Calculated properties

## In2Al5P7 (I-4m2)
GFN1-xTB (tight binding) results
elastic stiffness constant C44: 39.82 GPa

## ordered Sn0.5Si0.25Ge0.25O2 (Cmmm), at p = 2 GPa
PBEsol results
theoretical direct band gap: 1.526 eV

## xanthoconite silver thioarsenite
SevenNet-0 (machine-learned potential) results
volume: 22.8 Å3/atom
experiment: volume 21.53 Å³/atom (diffraction)

## MgZnO2 (R-3m)
r2SCAN+D3(BJ) results
theoretical VBM–CBM gap: 3.34 eV
experiment: Mg0.5Zn0.5O (alloy): band gap 4.5 eV (film)

## CuP2VSe6 (C2)
rSCAN results
remark: doubtful: the average over energy may be far from the value at the Fermi level itself, and can even change the other way
density of states N(E) averaged over approximately EF ± 0.2 eV: 0.443 states/eV per atom

## CoPt2Cu2 (R3m), -3% uniaxial deformation along [11-20]
PET-OMat-S (machine-learned potential) results
volume: 13.3 Å3/atom

## sodium oxide (Fm-3m), -1.2% uniaxial deformation along [111]
PBE results
lowest optical phonon frequency at Γ (imaginary shown as negative): 232.3 cm-1
average high-frequency dielectric constant: 3.236
static refractive index n(0) averaged over directions: 1.799

## hexagonal boron nitride
optB88-vdW results
theoretical VBM–CBM gap: 3.30 eV
experiment: band gap 6.4 eV (hexagonal, approximate)

## willemite-II silicon nitride (I-43d)
PBEsol results
ΔE (vs. P63/m phase): 83.98 meV atom⁻¹

## La2YScO6 (P3m1)
MACE-MPA-0 (machine-learned potential) results
lowest optical phonon frequency at Γ (imaginary shown as negative): 46.06 cm-1

## Cu2ZrP2 (P-3m1)
LDA results
volume: 14.8 Å3/atom

## Cs3CoBr5 (I4/mcm), spins ferromagnetic
PBE results
volume: 41.5 Å3/atom
experiment: Cs3CoBr5 (I4/mcm): volume 37.39 Å³/atom (diffraction)